We ran HSEsol on cubic BaSrTi2O6 (barium strontium titanium oxide) (space group Fm-3m, No. 225) and found that its computed minimum vertical gap between the valence and conduction bands is 3.31 eV. Experiment gives BaSrTi2O6 (alloy, Pm-3m) a smallest direct gap of 3.96 eV (film, optical transmittance).
We ran BEEF-vdW on dimorphite (As4S3) and found that its atomic volume is 34.1 Å³ per atom. When it is measured, the volume is 26.28 Å³/atom (diffraction).
We ran B3LYP on HoPt2 (space group Fd-3m) and found that its formation energy is -1.26 eV per atom.
We ran r2SCAN+rVV10 on tetragonal intermetallic Rh2VSn (space group I4/mmm, No. 139) and found that its a-axis length is 4.098 Å and its unit-cell parameter c is 7.178 Å. Experimentally, Rh2VSn (I4/mmm) has a = 4.062, c = 7.291 Å (tetragonally distorted Heusler).
We ran PBE+D3 on rock-salt EuSe and found that its stiffness matrix element C33 is 136 GPa, its stiffness matrix element C44 is 22.5 GPa and its stiffness matrix element C66 is 22.5 GPa. When EuSe (Fm-3m) is measured, the C44 is 22.8 GPa (cubic, 77 K).
We ran B3LYP on wurtzite ZnO (space group P63mc) (remark: the highest polar mode's) and found that its ωTO(Γ) is 381 cm^-1. When ZnO (P63mc) is measured, the zone-centre TO phonon is 407 cm⁻¹ (wurtzite, E1 (E perpendicular to c)).
We ran revTPSS on tetragonal TbPO4 (space group I4_1/amd, No. 141) and found that its modulus of elasticity in shear (isotropic) is 59.6 GPa, its isotropic modulus of elasticity E is 157 GPa, its Poisson's ratio of a randomly oriented polycrystal is 0.316, its stiffness matrix element C11 is 262 GPa, its stiffness matrix element C12 is 27.7 GPa and its stiffness matrix element C13 is 94.8 GPa.
We ran PBEsol on palmierite-type Sr3(PO4)2 and found that its atomic volume is 12.6 Å³ per atom. In the lab, it shows a volume of 12.69 Å³/atom (diffraction).